We ran HSE on NaAg3ZrSe4 [P-43m] and found that its computed widest gap near the Fermi level is 2.164 eV and its computed gap between filled and empty levels is 2.164 eV.

We ran HSE on arsenic on the sulfur site (site 2 of 6) in Mg3Cd4S6Se [Cm, #8] (1 in 12) (remark: doubtful) and found that its computed widest gap near the Fermi level is 1.307 eV.

We ran PBEsol+D3(BJ) on Ga15Al9Se12P2S10 [Cm] (far pair) and found that its computed widest gap near the Fermi level is 0.288 eV and its computed gap between filled and empty levels is 0.000 eV.

When yttrium on the zirconium site in SrZrP2O8 [P-1, #2] (1 in 4) is calculated with DD-RSH-CAM, the computed widest gap near the Fermi level is 4.834 eV, the computed gap between filled and empty levels is 3.449 eV, the net spin moment of the cell is 1 μB and the largest spin moment on one atom is 0.638 μB.

When the neutral oxygen self-interstitial in calcium magnesium oxide CaMg3O4 [Pmmm, #47] (32-atom cell) is calculated with BEEF-vdW, the computed widest gap near the Fermi level is 4.277 eV and the computed gap between filled and empty levels is 4.277 eV.

We ran GW (G0W0 from r²SCAN) on molybdenum on the tantalum site in wolframite-type scandium orthotantalate (1 in 4) and found that its computed widest gap near the Fermi level is 2.350 eV and its computed gap between filled and empty levels is 2.027 eV.

When AlB2N3 [Pm] is calculated with HSE, the computed widest gap near the Fermi level is 4.560 eV and the computed gap between filled and empty levels is 4.560 eV.

Experimentally, Sn3O4 (P21/c) has a band gap of 2.46 eV (powder, nanostructure, UV-vis diffuse reflectance). We ran PBE0-1/3 on Co substituting for Sn (6-fold site) in Sn3O4 [P21/c] (1 in 12) (remark: doubtful: the moment doesn't fit the electron count, so bands are partly filled on this k-mesh) and found that its computed widest gap near the Fermi level is 1.447 eV, its computed gap between filled and empty levels is 0.000 eV, its net spin moment of the cell is 1.5 μB and its largest spin moment on one atom is 2.134 μB.

In the lab, MgTa2O6 (P42/mnm) shows an optical gap of 4.28 eV (at an unstated temperature, from the absorption edge in transmission, on a single crystal). We ran r²SCAN on platinum on the magnesium site in trirutile magnesium ditantalate (1 in 4) and found that its computed widest gap near the Fermi level is 1.010 eV and its computed gap between filled and empty levels is 1.010 eV.

In the lab, GaP0.75As0.25 (alloy, F-43m) shows a band gap of 2.12 eV (300 K, indirect, single-crystal epitaxial film, optical measurement). We ran DD-PBE0 on a neutral As-on-P antisite (site 1 of 2) in Ga4P3As [Cmc21] (32-atom cell) and found that its computed widest gap near the Fermi level is 1.715 eV and its computed gap between filled and empty levels is 1.715 eV.

We ran GGA-PBEsol on phosphorus on the aluminum site in rhombohedral perovskite BiAlO3 (1 in 8) (remark: doubtful) and found that its computed widest gap near the Fermi level is 1.677 eV.

We ran PBEsol+U on Zn substituting for Zr in ZrGeO4 [I41/a] (1 in 8) and found that its computed widest gap near the Fermi level is 3.789 eV and its computed gap between filled and empty levels is 0.000 eV.

We ran HSE06+D3(BJ) on indium on the tellurium site in SnTeS4 [Pmn21, #31] (1 in 4) (remark: doubtful) and found that its computed widest gap near the Fermi level is 0.773 eV, its net spin moment of the cell is 0.500 μB and its largest spin moment on one atom is 0.054 μB.

We ran HSE on neutral interstitial lithium in calcium iron gallium oxide CaFeGaO4 [Cmcm, #63] (28-atom cell) and found that its computed widest gap near the Fermi level is 1.464 eV, its computed gap between filled and empty levels is 1.300 eV, its net spin moment of the cell is 1 μB and its largest spin moment on one atom is 3.963 μB.

When sulfur on the oxygen site (site 3 of 3) in huntite-type LaFe3B4O12 (8.33% S) is calculated with HSE (remark: not the ground state), the computed widest gap near the Fermi level is 2.647 eV, the computed gap between filled and empty levels is 2.647 eV, the net spin moment of the cell is 15 μB and the largest spin moment on one atom is 4.189 μB.

When arsenic on the sulfur site (site 2 of 3) in Cd4S3Te [R3m, #160] (1 in 12) is calculated with HSE (remark: doubtful), the computed widest gap near the Fermi level is 0.944 eV, the net spin moment of the cell is 0.000 μB and the largest spin moment on one atom is 0.000 μB.

Measurements on Si0.5Ge0.5 (alloy, amorphous) find an optical gap of 1.45 eV (film, hydrogenated a-Si,Ge:H, about 50 at.% Ge, glow discharge, Tauc plot). When neutral silicon on the germanium site (site 4 of 7) in SiGe [P1, #1] (28-atom cell) is calculated with LDA, the computed widest gap near the Fermi level is 0.408 eV and the computed gap between filled and empty levels is 0.408 eV.

When a neutral rubidium vacancy defect in CsRbSb2S4 [C2, #5] (32-atom cell) is calculated with r²SCAN+rVV10, the computed widest gap near the Fermi level is 1.935 eV and the computed gap between filled and empty levels is 0.000 eV.

When neutral phosphorus on the aluminum site (next to 3 As and 1 P) in GaAl3P2As2 [R3m, #160] (32-atom cell) is calculated with HSE (remark: doubtful), the computed widest gap near the Fermi level is 0.450 eV.

When B5N3As2 [Cm] is calculated with GFN1-xTB (tight binding), the computed widest gap near the Fermi level is 1.835 eV and the computed gap between filled and empty levels is 1.835 eV.

Measurements on undoped CuAlS2 (chalcopyrite, I-42d) find a band gap of 3.5 eV. When Cr substituting for Al in chalcopyrite CuAlS2 [I-42d] (1 in 10) is calculated with GGA-PBEsol, the computed widest gap near the Fermi level is 0.892 eV and the computed gap between filled and empty levels is 0.000 eV.

When a neutral Mg vacancy in MgCdZn2Te4 [R3m] (32-atom cell) is calculated with HSE (remark: doubtful: the moment doesn't fit the electron count, so bands are partly filled on this k-mesh), the computed widest gap near the Fermi level is 1.521 eV, the computed gap between filled and empty levels is 0.000 eV, the net spin moment of the cell is 0.750 μB and the largest spin moment on one atom is 0.284 μB.

We ran HSE on a neutral antimony vacancy defect in Ba2Zn2AsSbF2 [P4mm, #99] (32-atom cell) and found that its computed widest gap near the Fermi level is 0.791 eV and its computed gap between filled and empty levels is 0.000 eV.

When WMoSeTe3 [Pmm2, #25] is calculated with HSE, the computed widest gap near the Fermi level is 1.109 eV and the computed gap between filled and empty levels is 1.109 eV.